DFT results

According to EAM (force field), gamma-titanium aluminide (-2.4% uniaxial strain along [110], other dimensions held) has a strain energy per atom of 6.261 meV per atom and a stress along the uniaxial loading direction (positive for tension) of -5.136 GPa.
According to PBE, Mo₃Nb (P4/mmm) has an electronic density of states near the Fermi level (within about 0.2 eV) of 0.510 states/eV per atom and an average v_F of 7.091 10⁵ m/s.
According to PBE, CdTl2Te4 (I-4) (remark: doubtful: the gap is so narrow that the bands may be crossed or inverted) has a calculated VBM–CBM gap of 0.11 eV.
According to PET-OMAD-S (machine-learned potential), AlCTa₃ (Pm-3m) has a G_H of 57.71 GPa, a polycrystalline Young's modulus (Hill) of 158.7 GPa, an elastic stiffness coefficient c11 of 342.9 GPa, an elastic stiffness coefficient c12 of 145.5 GPa, an elastic stiffness coefficient c44 of 39.67 GPa and a ν (Hill average) of 0.375.
According to Stillinger-Weber (force field), HgZnTe2 (R3m) has a volume per atom of 30.9 Å^3/atom.
According to PBEsol, CuIrTa₂ (I4/mmm) has a product of resistivity and electron mean free path, averaged over directions of 8.645 10⁻¹⁶ Ω m², a resistivity–mean free path product in the basal plane of 8.456 10⁻¹⁶ Ω m², a ρλ along the c-axis of 9.049 10⁻¹⁶ Ω m² and a ν (Hill average) of 0.361.
At the PBE level, BeHg₃Te₄ (P-43m) shows a volume per atom of 32.8 Å^3/atom.
At the LDA level, AlB2-type hafnium diboride shows a volume per atom of 9.6 Å^3/atom. Experiment gives HfB2 (P6/mmm) a volume of 9.90 Å³/atom (diffraction).